First-principles data

compound; space group; theory; remark; result; observed
Hg₃O₂Tl; Pmma; r²SCAN+rVV10; doubtful: it includes the strain energy of another functional's geometry; formation enthalpy -0.08 eV/atom; -
CdMgS₄Zn₂; Cm; SevenNet-0 (machine-learned potential); -; "Voigt–Reuss–Hill shear modulus 22.75 GPa; aggregate Young's modulus Y (VRH) 60.55 GPa; VRH Poisson's ratio 0.331; speed of sound (longitudinal, polycrystalline) 4.953 km s⁻¹; S-wave velocity of the polycrystalline material 2.489 km s⁻¹; θ_D^el 294.9 K"; -
Co₂GeSi; P2₁/m; optB86b-vdW; -; magnetic moment 0.05 μB per atom; -
GeS; R3m; PBE; -; mean atomic volume 20.8 Å³/atom; GeS (Pnma): volume 20.54 Å³/atom (diffraction)